Computed values

- ordered Al₀.₅In₀.₅N (No. 156): MACE-MPA-0 (machine-learned potential) V/N 13.2 A^3/atom
- bcc V: DFT-r2SCAN V/N 13.3 A^3/atom; vs lab value: volume 13.83 Å³/atom (298 K, diffraction)
- AlBNP (No. 160): PET-OMAD-S (machine-learned potential) V/N 11.4 A^3/atom
- NiCuIn4 (I422): WC V/N 18.6 A^3/atom